Calculated properties

formula & symmetry & system & functional & result & experiment \\
\hline
InGeS3 & C2/m, no. 12 & - & HSE06+D3(BJ) & computed smallest direct gap 1.774 eV & - \\
Pd3Te2 (palladium telluride) & R32, no. 155 & - & PET-OMat-S (machine-learned potential) & energy of formation -0.40 eV per atom & - \\
ZrSn2S2Se4 & P3m1, no. 156 & +2.4% strain applied along the [0001] axis & r2SCAN+D3(BJ) & mean transverse strain -0.126 % & - \\
La2PdSn3 & Cm & - & PBEsol & lowest optical phonon at the zone centre (negative if imaginary) 55.59 cm⁻¹ & - \\
BaCa2PSb & P4mm, no. 99 & - & PBEsol & static permittivity 14.2 & - \\
BaMnSnSb (barium manganese tin antimonide) & Cmcm, no. 63 & - & vdW-DF-cx & net moment 0.96 μB per atom & - \\
double perovskite barium zinc tungstate & - & under biaxial strain of +1.2% in the (110) plane & r²SCAN & volume 13.6 Å³ per atom & unstrained Ba2ZnWO6 (Fm-3m): volume 13.37 Å³/atom (diffraction) \\
TiHfNbC3 (titanium hafnium niobium carbide) & Imm2, no. 44 & - & HSE06 & density of states within about 0.2 eV of the Fermi level 0.211 states/eV per atom & - \\